Calculations on Ba2Zn3In4Al (P-4m2) with r2SCAN yield an ε′(633 nm) of -2.6 and an imaginary part of the relative permittivity at 633 nm of 21.
Calculations on VPt3 (Pmmn) with r2SCAN yield an E_form of -0.50 eV atom⁻¹. Experimentally, VPt3 (I4/mmm) has a formation enthalpy of -110 kJ/mol, or -0.284 eV/atom (direct synthesis calorimetry at 1473 K).
With r2SCAN, we obtain for La5Ni2Te (I4/mcm) an imaginary part of the interband dielectric function at 3 eV of 9.9 and an imaginary part of the interband dielectric function at 5 eV of 7.3.
Calculations on Y2RuGe2 (C2/m) with r2SCAN (remark: metallic, and in good metals electrons carry most of the heat) yield a ratio of bulk to shear moduli (K/G) of 1.77, a speed of longitudinal sound waves of 5.16 km s⁻¹, a transverse sound velocity of 2.93 km s⁻¹, an average sound speed v_avg of 3.25 km s⁻¹, a θ_Debye of 353 K and a minimum lattice thermal conductivity of 0.81 W/m-K.
Calculations on Ga3Al2 (P-1) with r2SCAN yield an abs. cross section per particle volume (small sphere in water, 400–700 nm) of 1.9 μm²/μm³ and an abs. cross section per particle volume (small sphere in water, 700–1350 nm) of 0.57 μm²/μm³.
With r2SCAN shifted to the HSE06 gap, we obtain for BaSrB2O5 (P21/c) a n(0) of 1.66, an optical dielectric constant of 2.74, an index of refraction n for 589 nm light of 1.67, a long-wavelength birefringence of 0.035, an optical birefringence at 589 nm of 0.037 and an Abbe number V_d of 61.
Calculations on FePt3 (I4/mmm) with r2SCAN yield an optical reflectivity R at 450 nm of 66 %, an optical reflectivity R at 550 nm of 65 %, an optical reflectivity R at 633 nm of 67 % and an optical reflectivity R at 650 nm of 67 %.
Calculations on KHIBr (Pm) with r2SCAN+rVV10 yield a V/N of 36.6 Å³/atom.
With r2SCAN+rVV10, we obtain for Cs3LaBi2O6 (P-3m1) an average Cs Bader charge of 0.81 e, an average La Bader charge of 2.19 e, an average Bi Bader charge of 1.55 e and an average O Bader charge of -1.29 e.
Calculations on Zr2Ir3Sn2 (R3m) with r2SCAN yield a density of states at the Fermi level with spin-orbit coupling of 0.55 per eV per atom.
With r2SCAN+rVV10 shifted to the HSE06 gap, we obtain for NaLi2CeBi2 (P-3m1) a n(0) of 3.77, an optical dielectric constant of 14.2, an index of refraction n for 589 nm light of 3.78, a long-wavelength birefringence of 0.018, an optical birefringence at 589 nm of 0.212 and an E_onset (direct absorption, α = 1/μm) of 0.95 eV.
Calculations on LiURuO6 (P-31c) with r2SCAN yield a V_zz at the Li nucleus of -0.05 ×10²¹ V/m², a η of the EFG at Li of 0.00, a magnitude of the Li quadrupole coupling constant of 0.048 MHz, a highest Li NQR frequency of 0.024 MHz, a V_zz at the Ru nucleus of -0.87 ×10²¹ V/m² and a η of the EFG at Ru of 0.00.
Calculations on MgIrPtGa (F-43m) with r2SCAN yield a L* of 77, a color coordinate a* of 0.00, a CIELAB b* (+ yellow, − blue) of 8 and a metric chroma C*_ab of 8.
Calculations on NaHg2Br (Cmcm) with HSE06 yield a theoretical bandgap of 0.00 eV.
With r2SCAN, we obtain for Rb2KSnF6 (R-3m) an E_form of -2.81 eV atom⁻¹.
Calculations on Sr2RhTiO6 (Fm-3m) with r2SCAN yield an optical reflectivity R at 450 nm of 25 %, an optical reflectivity R at 550 nm of 21 %, an optical reflectivity R at 633 nm of 19 % and an optical reflectivity R at 650 nm of 18 %.